Simulation summary

DFT (r2SCAN) predicts that alpha-strontium pyrovanadate in P-1 has a theoretical VBM–CBM gap of 3.8 eV. In the lab, Sr2V2O7 (P-1) shows a band gap of 2.97 eV (powder, UV-visible absorption edge).
DFT (r2SCAN) gives Y4GaS3 in I4/mmm a theoretical VBM–CBM gap of 0.0 eV.
DFT (r2SCAN) gives wollastonite-type calcium metagermanate a theoretical VBM–CBM gap of 4.2 eV.
HSEsol predicts that Zn2GeS4 in I-4 has a theoretical VBM–CBM gap of 3.1 eV.
hybrid DFT (HSE06) gives ordered In0.75Al1.25O3 in Ia-3d a theoretical VBM–CBM gap of 4.2 eV.
hybrid DFT (HSE06) predicts that BiCd4O(BO3)3 in Cm has a theoretical VBM–CBM gap of 3.5 eV.
hybrid DFT (HSE06) predicts that sodalite-type Cd4Al6O12S has a theoretical VBM–CBM gap of 4.4 eV.
DFT (r2SCAN) gives Ni2P (dinickel phosphide) in P-62m a theoretical VBM–CBM gap of 0.0 eV. Experiment gives Ni2P (P-62m) a band gap of 0 eV (metallic, no gap).